DFT results

Formula; Symmetry; Case; expt.; Method; Remark; Average volume per atom [Å^3/atom]
TiMg2O4; Imma; -0.8% biaxial strain in the (010) plane; -; PET-OMAD-S (machine-learned potential); -; 11
rock salt AmP; -; -; volume = 23.29 Å³/atom (diffraction); HSE06; -; 24
InPdLa; P-6m2; -; -; r²SCAN; -; 25
CuTl2Cl2Br2; I4/mmm; -; -; MACE-MPA-0 (machine-learned potential); -; 29
BaHfP2; P4/nmm; -; -; r²SCAN; -; 28
Ru3OsTe4Se4; C2/m; +1.5% uniaxial strain along [100]; -; PBEsol; -; 21
Co3Ga; Pm-3m; -2% biaxial strain in the (001) plane; -; PBEsol; -; 11
In3GaN2Sb2; Pm; +1.2% uniaxial strain along [001]; -; MACE-MPA-0 (machine-learned potential); doubtful: it relaxed to a cell whose proportions differ from the given one's by over 8%; 24
Ti5V; Amm2; -; -; PET-OMat-S (machine-learned potential); -; 17
La4PTe2S; P2/m; -; -; r²SCAN; -; 30
Mn4OsGe; Cmmm; -; -; PBEsol; doubtful; 12
PbSi5Ge6; P3m1; -; -; r²SCAN; -; 23
Ti2FeSi2; P4/mbm; -; -; PET-OMat-S (machine-learned potential); -; 14
c-BN; -; +2% biaxial strain in the (111) plane; unstrained BN (F-43m): volume = 5.91 Å³/atom (diffraction); GFN1-xTB (tight binding); -; 6
VSe; Pnma; -; VSe (P63/mmc): volume = 16.59 Å³/atom (diffraction); PET-OMat-S (machine-learned potential); -; 16
TcBa2S4; I4/mmm; -; -; r²SCAN; -; 25
FeCu4Si2S7; C2; -; -; PBEsol; not the ground state; 17
Zr3SrBa2O9; Pmm2; -; -; SevenNet-0 (machine-learned potential); -; 15
Cu2La2Se5; P42/m; -; -; PBEsol; -; 24
MgSe2; R-3m; -; -; LDA; -; 24
Al5InSbAs5; P3m1; at 2 GPa; -; PET-OMAD-S (machine-learned potential); -; 24
InB4N2As3; R3m; -; -; GFN1-xTB (tight binding); -; 12
C16H4Br4N4; P-1; +1.2% biaxial strain in the (100) plane; -; r2SCAN+D3(BJ); -; 14
GeSnS2Se2; Cm; -; -; rVV10; -; 24